Computed values

Within DFT (PBE), Ni9Al3C (P4/mmm) (at a pressure of 3 GPa) is found to have a volume of 11.0 Å^3/atom. NbMo2GeSi5 (Cm) was studied in MACE-MPA-0 (machine-learned potential), where its volume equals 14.1 Å^3/atom. GaAlAs2 (Pmc2_1) was studied in DFT (PBE), where its volume equals 23.8 Å^3/atom. Within SevenNet-l3i5 (machine-learned potential), K2Sn2CS (P3m1) is found to have a volume of 25.7 Å^3/atom. Within DFT (PBE), B2 MnAu (+1.5% (111) biaxial strain) is found to have a volume of 16.8 Å^3/atom. When ZrO2 (Pca21) is measured, the volume is 11.28 Å³/atom (diffraction). Within optB88-vdW, ZrO2 (Pca21) is found to have a volume of 11.6 Å^3/atom. As measured, AgGaO2 (Pna21) has a volume of 13.59 Å³/atom (293 K, diffraction). 3R-AgGaO2 was studied in vdW-DF-cx, where its volume equals 12.2 Å^3/atom. NbP (P6_3/mmc) (initialized in the wurtzite phase) was studied in DFT (PBEsol), where its volume equals 18.9 Å^3/atom. Cu6V2O7 (P2_1/c) was studied in PBE+U, where its volume equals 12.6 Å^3/atom. Al4P3As (R3m) (-1% [1-100] uniaxial strain) was studied in GFN1-xTB (tight binding), where its volume equals 21.4 Å^3/atom. Within MACE-MPA-0 (machine-learned potential), In2AlN3 (Cm) is found to have a volume of 14.1 Å^3/atom. SbBP2 (P3m1) was studied in r2SCAN meta-GGA, where its volume equals 20.3 Å^3/atom.